Calculated properties

trigonal Te (P3121) was studied in PET-MAD-S 1.6 (machine-learned potential), where its Voigt–Reuss–Hill shear modulus equals 8.05 GPa, its Young's modulus E in the Hill approximation equals 20.96 GPa, its single-crystal elastic constant C11 equals 22.51 GPa, its single-crystal elastic constant C12 equals 8.96 GPa, its single-crystal elastic constant C13 equals 17.65 GPa and its single-crystal elastic constant C33 equals 45.07 GPa. In the lab, Te (P3121) shows a shear modulus of 15.5 GPa (trigonal, polycrystal, 293 K), a Young's modulus of 41 GPa, a C11 of 33 GPa, a C12 of 8.45 GPa (single crystal), a C13 of 25 GPa (trigonal, single crystal) and a C33 of 72.2 GPa (single crystal, 295 K, sound velocity).
Al₄W (Cm, no. 8) (+0.5% uniaxial deformation along [001]) was studied in PET-OMAD-S (machine-learned potential), where its mean atomic volume equals 15.9 Å3/atom.
As8Te9 (R-3m) was studied in PBE+D4 (remark: doubtful: it includes the strain energy of another functional's geometry), where its E_form equals -0.01 eV per atom.
CdI2-type FeI₂ was studied in r²SCAN, where its magnetic moment per atom equals 0.00 μ_B/atom.
TiZrBa₂O₆ (Pmm2, no. 25) was studied in r²SCAN (remark: doubtful: it includes the strain energy of another functional's geometry), where its E_form equals -3.50 eV per atom.
Within PBE, HfSnO4 (Cmmm) (+3% biaxial strain in the (001) plane) is found to have a lattice parameter a of 7.052 Å, a b-axis lattice constant of 7.104 Å, a cell length c of 3.170 Å, a calculated density of 7.554 g cm⁻³, a mean NN distance of 2.096 Å and a shortest O–X distance (X in the first shell) of 2.087 Å.
ordered Sn₁.₂₅Si₀.₇₅C (Pm, no. 6) (in the Ge₅Si₃C₄ lattice) was studied in revTPSS, where its DOS near E_F (about ±0.4 eV) equals 0.114 states/eV per atom.
Within HSE06@PBE, ordered Cd₀.₇₅Zn₀.₂₅Se (Cm, no. 8) is found to have a calculated band gap of 1.58 eV.
V₄CP₂ (P6̄2m, no. 189) (-4.5% uniaxial deformation along [112̄0]) was studied in PET-OMAD-S (machine-learned potential), where its mean atomic volume equals 11.3 Å3/atom.
L21 AlRu₂Nb was studied in PBE (remark: without LO-TO splitting), where its highest-frequency Γ mode without LO–TO splitting equals 296 cm⁻¹.
CuGdLaO₄ (Cmcm, no. 63) was studied in HSE06, where its highest spin magnetic moment among all atomic sites equals 6.853 μ_B.
Within PBEsol, zincblende AlP (+1.5% uniaxial deformation along [001]) is found to have a calculated band gap of 1.39 eV. In experiments on unstrained AlP (F-43m), the band gap is 2.45 eV (300 K).